DFT results

MoSi4C5 (#156), substitutional boron on the silicon site (site 4 of 4), 1-in-16 replacement; DFT (r2SCAN); lattice parameter a: 3.083 Å; cell length c: 12.99 Å; avg. dopant–NN distance (4 neighbors): 1.758 Å; change in cell volume per atom: -1.640 %
In4AlP4Sb (I-4); PET-OMAD-S (machine-learned potential); volume per atom: 25.7 Å³/atom
NbS2Cl2 (#12), nanosheet, 1 monolayer; DFT-LDA; E_vac − E_CBM: 4.26 eV
(001) B31 nickel monosilicide surface, 11.2 Å slab; DFT (PBE); mean distance to the closest neighbouring atom: 2.284 Å; separation of the film's two opposite outermost atomic planes: 9.934 Å; minimum interatomic distance: 2.260 Å
Hg4Ca3SrBa2 (#6); MACE-MPA-0 (machine-learned potential); bulk modulus B0: 23 GPa
InGa4P3As2 (Cm); DFT (PBEsol); theoretical electronic gap between occupied and empty levels: 0.000 eV
Ga3InHg2Se8 (#5); DFT (PBEsol); direction-averaged hole mass mh (harmonic mean): 0.208 m₀; ΔE_mix vs. I-4 HgIn2Se4 and I-4 HgGa2Se4: 4.565 meV/atom
SrSi2 (P4132), (001) surface, 6.6 Å film; DFT (r2SCAN); mean distance to the closest neighbouring atom: 2.625 Å; separation of the film's two opposite outermost atomic planes: 5.193 Å; minimum interatomic distance: 2.336 Å
(110) rock-salt lead monoselenide surface (#225), 13.1 Å slab; HSE06@PBE; theoretical band gap: 1.40 eV; vs expt.: bulk PbSe (Fm-3m): band gap 0.26 eV (295 K, optical absorption edge)
Pb2SnSi3Ge6 (#157); DFT (PBEsol); volume per atom: 25.6 Å³/atom
(110) zinc-blende boron monophosphide surface, 14.4 Å slab; hybrid DFT (HSE06); E_vac − E_CBM: 4.89 eV
AlSc4N5 (#12); PET-OMAD-S (machine-learned potential); softest optical mode frequency at q = 0 (negative if unstable): 192.8 1/cm
CoNi3Si8 (Cmmm); optB88-vdW; DOS near EF (about ±0.4 eV): 0.239 states/eV per atom
Ti4Si3Ge (#10), (001) biaxial strain ε∥ = -1%, ordered-cell indexing; DFT (PBEsol); DOS near EF (about ±0.4 eV): 0.590 states/eV per atom
TaW2Mo2 (Fmm2), (010) surface, 9.1 Å film; DFT (PBE); mean distance to the closest neighbouring atom: 2.712 Å; separation of the film's two opposite outermost atomic planes: 6.992 Å; minimum interatomic distance: 2.680 Å
Sn4As3 (#166), neutral tin-site vacancy (6-fold site), 28-atom simulation cell; DFT (r2SCAN); DOS near EF (about ±0.4 eV): 0.328 states/eV per atom